{"compound": "iodine monofluoride", "space_group": "Cmcm, orthorhombic", "method": "HSE06+D3", "calculated band gap [eV]": 2.00}
{"compound": "In3N7Sc3Y", "space_group": "R3m, rhombohedral", "method": "PET-OMAD-S (machine-learned potential)", "Voigt–Reuss–Hill shear modulus [GPa]": 100.0, "Hill-averaged Young's modulus [GPa]": 253.3, "elastic stiffness c11 [GPa]": 344.1, "elastic stiffness c12 [GPa]": 112.2, "elastic stiffness c13 [GPa]": 94.41, "elastic stiffness c33 [GPa]": 332.4}
{"compound": "As2BeGe2MgP2", "space_group": "C2, monoclinic", "method": "DFT (PBEsol)", "bulk modulus B0 [GPa]": 71}
{"compound": "Zn4SSe3", "space_group": "Cm", "system": "-1.5% biaxial strain in the (001) plane, other dimensions held", "method": "r2SCAN meta-GGA", "low-frequency dielectric constant": 8.9}
{"compound": "Ag2HfZn", "space_group": "Fm-3m, cubic", "method": "HISS", "remark": "without LO-TO splitting", "highest Γ-point phonon frequency [cm-1]": 156}
{"compound": "Cs3AuC4N4", "space_group": "R3c", "method": "r²SCAN+D3(BJ)-ATM", "remark": "doubtful: it includes the strain energy of another functional's geometry", "formation enthalpy [eV per atom]": -0.28}
{"compound": "BiCuOSe", "space_group": "P4/nmm, tetragonal", "system": "biaxial ε∥ = -0.75%, (001) plane", "method": "PET-OMAD-S (machine-learned potential)", "κl,avg (300 K) [W m-1 K-1]": 1.760, "lattice thermal conductivity κ⊥ (normal to c) at 300 K [W m-1 K-1]": 2.278, "c-axis lattice thermal conductivity at 300 K [W m-1 K-1]": 0.722, "average κL at 300 K (isotopically pure) [W m-1 K-1]": 1.762, "observed": "BiCuOSe (P4/nmm): thermal conductivity 0.52 W/(m K) (298 K, lattice part, undoped, electronic part subtracted via Wiedemann-Franz); unstrained BiCuOSe (P4/nmm): thermal conductivity 1 W/(m K) (polycrystal, 298 K); unstrained BiCuOSe (P4/nmm): thermal conductivity 1.3 W/(m K) (polycrystal, 97.5% dense, 295 K, less the electrons' part, laser flash with Debye-model heat capacity)"}
{"compound": "HfPd5", "space_group": "Cmmm, orthorhombic", "method": "DFT (PBEsol)", "remark": "without LO-TO splitting", "highest Γ-point phonon frequency [cm-1]": 207}
{"compound": "Fe2OsP8Ru", "space_group": "C2/m, monoclinic", "system": "uniaxially strained by +2% along [001], zero transverse strain", "method": "SevenNet-0+D3(BJ) (machine-learned potential)", "remark": "without LO-TO splitting", "highest Γ-point phonon frequency [cm-1]": 408}
{"compound": "Cs5F2H3", "space_group": "C2/m, monoclinic", "system": "biaxial ε∥ = -2.4%, (001) plane", "method": "DFT (PBEsol)", "strain energy [meV/atom]": 3.233, "mean in-plane stress (negative in compression) [GPa]": -0.780}
{"compound": "Y4Au3Cd", "space_group": "P4/mmm", "method": "r2SCAN meta-GGA", "remark": "without LO-TO splitting", "highest Γ-point phonon frequency [cm-1]": 175}
{"compound": "AsCuTe", "space_group": "P-3m1, trigonal", "method": "PET-OMat-S (machine-learned potential)", "Voigt–Reuss–Hill shear modulus [GPa]": 14.78, "Hill-averaged Young's modulus [GPa]": 40.78, "elastic stiffness c11 [GPa]": 76.52, "elastic stiffness c12 [GPa]": 57.14, "elastic stiffness c13 [GPa]": 36.45, "elastic stiffness c33 [GPa]": 95.34}
{"compound": "ordered Ge0.375Si0.625", "space_group": "R3m, rhombohedral", "system": "ε_[0001] = -1.6%, uniaxial", "method": "GFN1-xTB (tight binding)", "strain energy [meV/atom]": 2.395, "uniaxial stress σ (positive in tension) [GPa]": -2.088}
{"compound": "aluminum vanadate", "space_group": "Cmcm, orthorhombic", "method": "DFT-LDA", "remark": "doubtful", "CBM effective mass [m0]": 2.20}
{"compound": "CuTa8", "space_group": "I4/mmm, tetragonal", "method": "PET-OMat-S (machine-learned potential)", "elastic stiffness c44 [GPa]": 62.93, "Poisson's ratio νH in the Hill approximation": 0.378, "polycrystalline longitudinal sound velocity [km/s]": 3.980, "transverse elastic wave velocity in the polycrystal [km/s]": 1.760, "θD from the mean sound velocity [K]": 227.1}
{"compound": "Au2GaLaTi", "space_group": "I-4m2, tetragonal", "method": "HSE06 hybrid DFT", "calculated band gap [eV]": 0.00}